Simulation summary

compound  space group  case  functional  volume [Å³ per atom]  expt.
PtNi3GeSi3  Pm, monoclinic  -1.5% uniaxial strain along [001]  DFT (r2SCAN)  13.0  -
MgO  Fm-3m  +1.2% biaxial strain in the (111) plane  PET-OMAD-S (machine-learned potential)  9.6  unstrained MgO (Fm-3m): volume 9.33 Å³/atom (diffraction)
In2GaAlP4 (indium gallium aluminum phosphide)  Pmm2, orthorhombic  -  DFT (PBEsol)  22.7  -
KV4O8 (potassium vanadium oxide)  Cm, monoclinic  -  PBE+U  11.8  KV4O8 (I4/m): volume 11.13 Å³/atom (diffraction)
α-moly disilicide  I4/mmm, tetragonal  +0.8% uniaxial strain along [110]  DFT (PBE)  13.7  unstrained MoSi2 (I4/mmm): volume 13.42 Å³/atom (diffraction)
sodium bismuth disulfide  R-3m, rhombohedral  -0.8% biaxial strain in the (0001) plane  DFT (PBEsol)  23.2  -
CoSnSb2 (cobalt tin antimonide)  R3m, rhombohedral  -  DFT (PBEsol)  27.5  -
Ni4GeSi3  Pm  -  DFT (PBEsol)  12.2  -